Simulation summary

Compound & Space group & Functional & Computed band gap E$_g$ [eV] & measured \\
\hline
NiV(BO$_3$)$_2$ & P$\bar{1}$, no. 2 & HSE06 & 2.85 & - \\
YScCr$_2$O$_6$ & R3, no. 146 & HSE06 & 4.61 & - \\
barium stannate & Pnma, no. 62 & HSE06 & 4.01 & BaSnO3 (perovskite, Pm-3m): band gap = 3.1 eV \\
Ga$_2$AlCrS$_6$ & C2/c, no. 15 & HSE06 & 2.29 & - \\
UNb$_2$O$_6$ & C2/m, no. 12 & HSE06 & 1.86 & - \\
GeVS$_2$ & P6$_3$/mmc, no. 194 & HSE06 & 0.00 & - \\
tricalcium uranate & P2$_1$/c, no. 14 & r2SCAN & 2.40 & - \\
zinc telluride & Pmmn, no. 59 & HSE06 & 2.17 & ZnTe (F-43m): band gap = 2.26 eV (298 K) \\
strontium zinc oxide & Pna2$_1$, no. 33 & GW (G0W0@r²SCAN) & 4.13 & SrZnO2 (Pnma): band gap = 3.95 eV (nanostructure, optical absorption edge) \\
lanthanum fluorosulfide & Pnma, no. 62 & r2SCAN & 3.39 & LaSF (tetragonal, PbFCl type, P4/nmm): optical gap = 3.0 eV (diffuse reflectance) \\
BiCo$_3$O$_8$ & C2/m, no. 12 & HSE06 & 2.38 & - \\
ScGeF$_7$ & P2$_1$/m, no. 11 & HSE06 & 7.90 & - \\
YAuO2 & R-3m & HSE06 & 3.61 & - \\
PuSr3N4 & Fmm2 & HSE06 & 1.19 & - \\
TaNbZn$_2$ & P4/mmm, no. 123 & r2SCAN & 0.00 & - \\
CuAs$_2$Se & P3m1, no. 156 & r²SCAN+rVV10 & 0.00 & - \\